DFT results

Compound  Symmetry  Case  Theory  Remark  V/N [Å³/atom]  expt.
Ba1 N1 O2 Ta1  #99  -  SevenNet-0+D3(BJ) (machine-learned potential)  -  14.1  -
In2 Se4 Zn1  #111  +1% biaxial strain in the (001) plane  vdW-DF3-opt1  -  26.8  unstrained In2 Se4 Zn1 (I-4): volume = 26.60 Å³/atom (diffraction)
Cd1 Mg1 Se4 Zn2  #111  -  PBEsol  -  24.6  -
Nb1 Ni4 Rh1  #216  -  LDA  -  11.5  -
F4 K2 O2 W1  #12  -  PBEsol  -  15.3  -
MoN  R3m  -  r²SCAN  -  10.0  MoN (P63mc): volume = 10.01 Å³/atom (diffraction)
Ni4LiCu  P2/m  -  HISS  doubtful  11.7  -
Au3 Sb1 Se4  #121  -  PET-OMat-S (machine-learned potential)  -  27.9  -
CaMg2Sb2  P-3m1  -  SG4  -  27.7  volume = 28.51 Å³/atom (diffraction)
Ca1 Cu2 S4 Si1  #121  -  r2SCAN+D3(BJ)-ATM  -  19.2  -
Al2 C4 Mo1 Ti5  #164  -  HSE06  -  12.4  -
Ag2 In1 La1 Si1  #107  -  r²SCAN  -  22.1  -
LaAlCN2O2  P3m1  -  LDA  -  12.8  -
In2 Ni1 Zr6  #189  -  PBEsol  -  20.9  -
Cu1 Hf1 In1 Pd1  #216  -  PET-OMat-S (machine-learned potential)  -  17.2  -
Be1 Cd3 S4  #215  -0.5% biaxial strain in the (001) plane  MACE-MPA-0+D3(BJ) (machine-learned potential)  -  21.7  -
half-Heusler ScPdBi  #216  -  LDA  -  21.4  -
S1 Ti2 Y1  #160  -  PBEsol  -  19.7  -
ordered Si$_{0.125}$Ge$_{0.875}$  #115  at 8 GPa  PBEsol  -  20.6  -
As1 In1 Li1  #164  -  PBEsol  -  22.6  -
Cd1 Mg2 O6 Zn3  #156  -  LDA  -  9.8  -
rocksalt NaBr  -  -  LDA  -  24.3  volume = 26.64 Å³/atom (diffraction)
ZnTeO4  P2/c  at 4 GPa  PBEsol  -  10.9  -
In1 N2 Ti4 Zn1  #187  -  HSE06  -  13.6  -